First-principles data

1. Si$_{11}$C [P$\bar{4}$m2]: rev-vdW-DF2 electronic DOS in a window of about ±0.4 eV centered on the Fermi energy 0.052 states/eV per atom
2. beta1-K2ThF6, O replacing F (10-fold site), x_O = 16.7%: hybrid DFT (HSE06) computed max. energy gap near E$_{F}$ 3.726 eV, computed energy of the lowest unoccupied state relative to the highest occupied state 3.673 eV, total magnetic moment per cell 1 μB, max. atomic spin moment m$_{s}$ 0.919 μB
3. X2-Y$_{2}$SiO$_{5}$ [C2/c]: DFT (r2SCAN) lattice parameter a 14.44 angstrom, lattice parameter b 6.741 angstrom, cell parameter along the c axis 10.43 angstrom, conventional-cell β 122.2 °; vs experiment: a = 14.406, b = 6.728, c = 10.421 Å (diffraction, on the paper's own axes)
4. CoTeMoO$_{6}$, neutral cobalt vacancy defect in a sheet, supercell of 36 atoms: DFT (r2SCAN) (remark: not the ground state; doubtful) ionization potential 7.41 eV
5. Mo$_{8}$CP$_{3}$ [P422]: DFT (PBEsol) volume per atom 13.3 Å3/atom
6. WTiSiC$_{3}$ [P3m1], (11$\bar{2}$0)-oriented surface, t$_{film}$ = 6.3 Å: DFT (r2SCAN) avg. NN distance r$_{NN}$ 1.904 angstrom, vertical distance between the film's topmost and bottommost nuclei 4.899 angstrom, minimum interatomic distance 1.777 angstrom
7. V$_{2}$O$_{5}$ [C2/m], isolated sheet, 2-layer-thick film: mBEEF ionization potential 9.39 eV
8. LaPd$_{9}$In$_{2}$ [P4/mmm]: TM electronic DOS in a window of about ±0.4 eV centered on the Fermi energy 0.673 states/eV per atom
9. CsNa2F3 [Immm]: DFT (LDA) (remark: doubtful: it includes the strain energy of another functional's geometry) E$_{f}$ -2.84 eV/atom
10. Zn$_{4}$Ga$_{6}$Al$_{5}$In [C2/m]: DFT (PBEsol) computed E$_{g}$ 0.00 eV
11. ZrTi2AgN [P4/mmm], neutral N interstitial, 30-atom cell, from the pure elements: DFT (r2SCAN) formation energy E$_{f}$ -2.79 eV
12. MgCdZn$_{2}$Te$_{4}$ [P3m1], (11$\bar{2}$0)-oriented surface, t$_{film}$ = 11.0 Å: DFT (r2SCAN) ionization potential 5.69 eV
13. LaAuCu2, (11-20) film, about 9 Å thick (on the ordered crystal's own axes), with Zn for the outermost Au: DFT (r2SCAN) (remark: doubtful) electronic DOS in a window of about ±0.2 eV centered on the Fermi energy 0.736 states/eV per atom
14. NbPd [P4/mmm], (110)-oriented surface, t$_{film}$ = 5.9 Å: TASK electronic DOS in a window of about ±0.2 eV centered on the Fermi energy 0.746 states/eV per atom
15. NiCu2Sn4 [R-3m]: PET-OMat-S (machine-learned potential) modulus of rigidity (Hill average) 26.61 GPa, Young's modulus (Voigt–Reuss–Hill average) 71.75 GPa, elastic constant C$_{11}$ 110.2 GPa, elastic constant C$_{12}$ 67.58 GPa, elastic constant C$_{13}$ 57.34 GPa, elastic constant C$_{33}$ 123.3 GPa
16. W$_{3}$Au [Pm$\bar{3}$n]: OFR2 (remark: doubtful: it includes the strain energy of another functional's geometry) E$_{f}$ 0.34 eV/atom
17. La4BiAs2Te [P2/m]: HSE12s computed E$_{g}$ 0.00 eV
18. Ba2MgBi2 [C2/c], Au substituting for Mg, 1 in 6: hybrid DFT (HSE06) (remark: doubtful: it includes the strain energy of another functional's geometry) energy of substitution 1.01 eV
19. Cd4HgS3Se2 [Imm2], (100) surface, 8.4 Å film: DFT (r2SCAN) surface energy 0.36 J m⁻²
20. ilmenite-type MgGeO$_{3}$, arsenic-for-germanium substitution, site fraction 1/8: AM05 computed max. energy gap near E$_{F}$ 2.704 eV, computed energy of the lowest unoccupied state relative to the highest occupied state 0.000 eV; vs experiment: undoped MgGeO3 (Pbca): optical gap = 5.68 eV (polycrystal, 295 K, diffuse reflectance)
21. Fe9CoPt2 [P4/mmm], Mn substituting for Fe (site 3 of 4), 1 in 18: PET-OMat-S (machine-learned potential) energy of substitution 0.01 eV
22. Rh$_{3}$Cu [P$\bar{6}$m2], (11$\bar{2}$0)-oriented surface, t$_{film}$ = 6.7 Å: DFT (PBEsol) electronic DOS in a window of about ±0.2 eV centered on the Fermi energy 1.770 states/eV per atom
23. Ba$_{3}$Sr$_{3}$SnPb$_{2}$Ge$_{3}$ [C2]: PET-OMAD-S (machine-learned potential) transverse wave speed c$_{T}$ in a polycrystalline solid 1.661 km s⁻¹, Θ$_{D}$ (elastic) 170.2 K
24. MgZnSn$_{3}$O$_{8}$ [Cm]: DFT (r2SCAN) lattice parameter a 9.940 angstrom, lattice parameter b 6.129 angstrom, cell parameter along the c axis 5.373 angstrom
25. Ga$_{2}$AlBN$_{4}$ [P$\bar{4}$2m]: hybrid DFT (HSE06) computed max. energy gap near E$_{F}$ 4.294 eV, computed energy of the lowest unoccupied state relative to the highest occupied state 4.294 eV
26. Ga$_{5}$AlAs$_{2}$Sb$_{4}$ [Cm]: HSE12s computed max. energy gap near E$_{F}$ 0.550 eV, computed energy of the lowest unoccupied state relative to the highest occupied state 0.550 eV
27. Ta2GaC MAX phase [P63/mmc], S substituting for C, 1 in 8: DFT (r2SCAN) electronic DOS in a window of about ±0.4 eV centered on the Fermi energy 0.387 states/eV per atom
28. Hf6NS [P-31c], neutral S vacancy, 32-atom cell, from the pure elements: PET-OMAD-S (machine-learned potential) formation energy E$_{f}$ 3.33 eV
29. Mg$_{9}$In$_{4}$ [I4/m], neutral magnesium vacancy defect (site 1 of 3), Mg-rich limit, 39-atom supercell: MACE-MPA-0 (machine-learned potential) formation energy E$_{f}$ 0.59 eV
30. PoO$_{2}$ [Fm$\bar{3}$m], bismuth-for-polonium substitution, site fraction 1/16: DFT (PBEsol) (remark: doubtful: the moment doesn't fit the electron count, so bands are partly filled on this k-mesh) total magnetic moment per cell 0.556 μB, max. atomic spin moment m$_{s}$ 0.080 μB
31. Mo$_{3}$S$_{5}$Se [P3m1], bismuth-for-molybdenum substitution (site 2 of 3), site fraction 1/12: hybrid DFT (HSE06) total magnetic moment per cell 1 μB, max. atomic spin moment m$_{s}$ 0.259 μB
32. Ta4AlC3 [P63/mmc], P substituting for C (site 2 of 2), 16.7% P: LAK electronic DOS in a window of about ±0.4 eV centered on the Fermi energy 0.308 states/eV per atom